Simulation summary

According to DFT-PBEsol, Al₂ZnZr in P4/mmm has a phonon-limited basal-plane resistivity at 300 K of 6.781 micro-ohm cm, a 300 K lattice-scattering resistivity along c of 5.679 micro-ohm cm, an electron-phonon coupling strength λ of 0.170 and an electron mean free path (EMFP) at 300 K of 23.97 nm. According to DFT (LDA), Bi₂In₂Se₅ in P3̄m1 has an E_form of -0.4 eV per atom. According to DFT-HSE06, ZnInV₄C₂ in P6̄m2 has a mean atomic volume of 12 Å3/atom. Experiment gives SiO2 (P3121) a thermal conductivity of 6.21 W/(m K) (single crystal, in the basal plane, 300 K, TPRC recommended value from compiled measurements). Experiment gives SiO2 (amorphous, fused quartz) a thermal conductivity of 1.38 W/(m K) (300 K). Experiment gives SiO2 (phase not stated) a thermal conductivity of 10.4 W/(m K) (single crystal, along c, 300 K). At the DFT-PBEsol level, SiO₂ in I4̄2d shows a lowest q = 0 optical phonon frequency ν_opt (minus sign if imaginary) of 130.8 cm^-1, a direction-averaged lattice contribution to the thermal conductivity at 300 K of 10.62 W/m·K, an in-plane (⊥ c) lattice thermal conductivity at 300 K of 10.98 W/m·K, a κL,c(300 K) of 9.904 W/m·K and a Tr(κL)/3 at 300 K with zero isotopic mass variance of 10.64 W/m·K. At the DFT-HSE06 level, CdSr₂O₃ in Immm shows a calculated minimum vertical band gap of 2.123 eV and a hole effective mass (harmonic mean over directions) of 1.461 m_0. According to DFT-PBEsol, Co₃Ru₂ in C2/m has a DOS near EF (about ±0.4 eV) of 1.276 states/eV per atom, a spin polarisation near the Fermi level of -29.72 % and a maximum atom-resolved spin moment of 1.723 μ_B. At the HSE12s level, L12 Pt₃Co shows a calculated electronic band gap of 0.0 eV. According to DFT (LDA), Fe3MoAl2 in P3m1 has a magnetization M of 0.8 μB per atom.